Computed values

Calculations on TiZn$_3$ (space group P4/mmm, no. 123) with PBEsol yield an average volume per atom of 14.3 Å³ per atom. Measurements on TiZn3 (Pm-3m) find a volume of 15.20 Å³/atom (diffraction).

Calculations on AgHg2InS4 (space group I-42m) with PET-MAD-S 1.6 (machine-learned potential) yield an average volume per atom of 25.3 Å³ per atom.